DFT results

Q: What does DFT (r2SCAN) give for In3Al3P2Sb4 (P3m1)?
A: The lattice constant a is 4.353 Å and the lattice constant c is 21.26 Å.

Q: What does PET-MAD-S 1.6+D3(BJ) (machine-learned potential) give for hafnium germanate(100) (No. 119) (3.9 Å thick film)?
A: The surface energy is 1.03 J/m².

Task: estimate the PET-MAD-S 1.6 (machine-learned potential) result for Sc2InGaAl2N6 (Amm2).
Answer: formation energy -1.13 eV per atom

Q: What does MACE-MPA-0 (machine-learned potential) give for a neutral tantalum vacancy (V_{Ta}) (site 2 of 3) in SrTaNO₂ (No. 12) (vs. pure elements, 40 atoms/cell)?
A: The formation energy is 9.91 eV.

Q: What does DFT (PBE) give for a (101̄0) surface slab of hafnium (approx. thickness 11 Å, Sc instead of the outermost Hf)?
A: The mean distance to the nearest neighbour is 3.089 Å, the height between the outermost atoms is 9.325 Å and the distance from a replaced site to the nearest atom of the rest of the film is 3.181 Å.

Q: What does DFT-LDA give for a phosphorus dopant on a selenium site (P_{Se}) (next to 2 Cd and 2 Hg) in Cd₃HgS₂Se₂ (No. 25) (1-in-8 replacement) (remark: doubtful: it includes the strain energy of another functional's geometry)?
A: The substitution energy is 1.54 eV.

Task: estimate the DFT (PBEsol) result for Cd₂HgSSe₂(100) (No. 44) (6.4 Å thick film).
Answer: surface energy 0.35 J/m²

Q: What does revPBE give for a (110) surface slab of Al₂Cu (approx. thickness 12 Å, In instead of the outermost Al)?
A: The work function is 4.12 eV.

Task: estimate the DFT (PBE) result for TaWS₂Se₂ (No. 6).
Answer: density of states within about 0.2 eV of the Fermi level 0.458 states/eV per atom

Q: What does DFT (PBEsol) give for In4GaAlP6 (P1)?
A: The lattice constant a is 4.049 Å, the lattice constant b is 8.098 Å and the lattice constant c is 9.087 Å.

Q: What does revPBE give for 3C-aluminum nitride?
A: The volume is 10.7 Å³ per atom.
Experiment gives AlN (P63mc) a volume of 10.43 Å³/atom (diffraction).

Q: What does DFT (PBE) give for a neutral interstitial oxygen atom (Oᵢ) in β-strontium disilicide (calculated in a cell of 30 atoms)?
A: The largest shift of a host atom is 0.247 Å.

Q: What does DFT-LDA give for a hafnium dopant on a zirconium site (Hf_{Zr}) (next to 6 C) in Zr₂CN (No. 123) (doped with 16.7% hafnium)?
A: The density of states within about 0.4 eV of the Fermi level is 0.258 states/eV per atom.

Q: What does DFT-LDA give for NaNCO (No. 160)?
A: The volume is 12.9 Å³ per atom.
In the lab, it shows a volume of 13.93 Å³/atom (diffraction).

Q: What does DFT (PBE) give for SrCaVTaO₆ (No. 47)?
A: The volume is 12.5 Å³ per atom.

Q: What does DFT (PBEsol) give for a lanthanum dopant on a potassium site (La_{K}) (19-fold site) in K₂Ag₈Te₃Se₃ (No. 25) (1-in-4 replacement)?
A: The lattice constant a is 4.193 Å, the lattice constant b is 10.70 Å, the lattice constant c is 8.496 Å, the mean distance from the doped site to its 19 nearest neighbours is 3.825 Å and the change in volume per atom is -2.601 %.

Q: What does Stillinger-Weber (force field) give for Cd4Hg4TeS3Se4 (R3m)?
A: The shear modulus (Hill average) is 25.71 GPa, the Young's modulus (Hill average) is 66.65 GPa, the elastic constant C11 is 91.05 GPa, the elastic constant C12 is 36.81 GPa, the elastic constant C13 is 34.75 GPa and the elastic constant C33 is 95.84 GPa.

Task: estimate the DFT-LDA result for Cd₂HgZn₅S₈ (No. 6).
Answer: mean distance from Hg to its 4 nearest neighbours 2.490 Å and mean distance from Cd to its 4 nearest neighbours 2.475 Å

Task: estimate the DFT (PBE) result for rutile tin dioxide(100) (No. 136) (14.5 Å thick film).
Answer: surface energy 1.06 J/m²

Q: What does DFT-LDA give for IrSbS (No. 31) (remark: doubtful)?
A: The mean electronic relative permittivity is 16.20 and the long-wavelength refractive index (mean over directions) is 4.025.

Task: estimate the DFT (r2SCAN) result for AgPbSn(110) (No. 69) (9.9 Å thick film).
Answer: work function 4.09 eV

Task: estimate the DFT (PBEsol) result for full-Heusler Co2ZrGa (Fm-3m).
Answer: net magnetic moment 0.25 μB per atom

Task: estimate the HSE06@PBE result for In₂GaP₃ (No. 44).
Answer: calculated smallest direct gap 1.627 eV

Q: What does DFT (PBE) give for potassium chloride (No. 221)?
A: The mean electronic relative permittivity is 2.550, the long-wavelength refractive index (mean over directions) is 1.597 and the birefringence (extraordinary less ordinary index) is 0.000.
Experiment gives KCl (Fm-3m) an electronic permittivity of 2.17 and a refractive index of 1.46 (mid-IR optics).